DFT results

According to r2SCAN, K<sub>2</sub>ZnSe<sub>2</sub> in Ibam, orthorhombic has a volume of 29 Å³/atom.
At the optB86b-vdW level, TaZr<sub>3</sub>Mo<sub>3</sub>Al in R3, rhombohedral shows a volume of 18 Å³/atom.
At the MACE-MPA-0 (machine-learned potential) level, Pb2HgZnS4 in P3m1 (on the lattice of Cd2HgZnS4) shows a lowest optical phonon at the zone centre (negative if imaginary) of -46.49 cm⁻¹.
At the TM level, CuTaGe in I4/mmm, tetragonal (remark: doubtful: the cell isn't fully relaxed) shows a volume of 14 Å³/atom.
According to TM, IrW<sub>3</sub>O<sub>8</sub> in Immm, orthorhombic (remark: doubtful: the cell and its end members may not have kept one structure) has an energy of mixing from IrO2 and WO2 in the P42/mnm structure of 15.73 meV/atom.
At the DD-r²SCANH level, ordered AuAlSe<sub>1.5</sub>Te<sub>0.5</sub> in C2, monoclinic (pressure: 2 GPa) shows a computed smallest direct gap of 2.296 eV.
At the LDA level, Sb<sub>2</sub>Ga<sub>2</sub>Al<sub>3</sub>As<sub>7</sub> in R3m, rhombohedral shows a volume of 25 Å³/atom.
According to PBEsol, V<sub>3</sub>Fe in Pm-3n, cubic (-2.25% equibiaxial strain in (001)) has a lowest optical phonon at the zone centre (negative if imaginary) of 178.2 cm⁻¹.
At the PET-MAD-S 1.6 (machine-learned potential) level, Y<sub>2</sub>SbTe in R-3m, rhombohedral shows a volume of 30 Å³/atom.
At the PET-OMAD-S (machine-learned potential) level, ordered In<sub>0.625</sub>Al<sub>0.25</sub>Ga<sub>0.125</sub>N in Cm, monoclinic shows a volume of 14 Å³/atom.
At the r2SCAN level, Ba<sub>2</sub>H<sub>2</sub>BrI in P4mm, tetragonal shows a formation energy of -1.6 eV/atom.
According to r²SCAN+rVV10, Pd5Sn7 in I4mm has a volume of 21 Å³/atom.
At the r2SCAN level, tellurium trioxide (TeO<sub>3</sub>) in R-3c, rhombohedral (uniaxial [0001] strain of -0.8%) shows a volume of 11 Å³/atom. As measured, unstrained TeO3 (R-3c) has a volume of 11.27 Å³/atom (diffraction).
According to r2SCAN, MgCuAl in Imma, orthorhombic (pressure: 5 GPa) (remark: without LO-TO splitting) has a highest zone-center phonon frequency of 481 cm-1.
At the LDA level, PtAl<sub>4</sub> in R-3m, rhombohedral shows a density of states within about 0.2 eV of the Fermi level of 0.387 states/eV per atom.
At the AM05 level, K<sub>2</sub>InCl<sub>5</sub> in C2, monoclinic shows a formation energy of -1.5 eV/atom.
At the PET-OMAD-S+D3(BJ) (machine-learned potential) level, Ag<sub>2</sub>GaBTe<sub>4</sub> in I-4, tetragonal shows a volume of 26 Å³/atom.
At the r²SCAN+D3(BJ)-ATM level, LuNbO4 in Cmc21 shows a mean electron effective mass of 1.50 m_e.
According to PET-OMat-S (machine-learned potential), rocksalt magnesium selenide in Fm-3m, cubic (uniaxial [111] strain of -3%) has a volume of 21 Å³/atom.
At the AM05 level, orthorhombic lanthanum tantalate shows a computed smallest direct gap of 3.423 eV.
According to r2SCAN, wurtzite cadmium selenide has a volume of 29 Å³/atom. Experimentally, it has a volume of 28.05 Å³/atom (diffraction).
According to PBEsol, ZrGa<sub>2</sub> in P6/mmm, hexagonal has a density of states within about 0.2 eV of the Fermi level of 0.187 states/eV per atom and a mean Fermi velocity of 4.671 10⁵ m/s.
According to AM05, rocksalt titanium carbide (uniaxial [001] strain of -0.75%) has a density of states within about 0.2 eV of the Fermi level of 0.149 states/eV per atom, a Drude plasma energy (mean over directions) of 3.596 eV, a Drude plasma energy (in the basal plane) of 3.606 eV, a Drude plasma energy (along c) of 3.576 eV, a resistivity times mean free path, ρλ (mean over directions) of 23.43 10⁻¹⁶ Ω m² and a resistivity times mean free path, ρλ (in the basal plane) of 23.02 10⁻¹⁶ Ω m².
According to PBEsol, Sb<sub>2</sub>CrO<sub>2</sub>S<sub>3</sub> in I4/mmm, tetragonal has a bulk modulus of 98 GPa.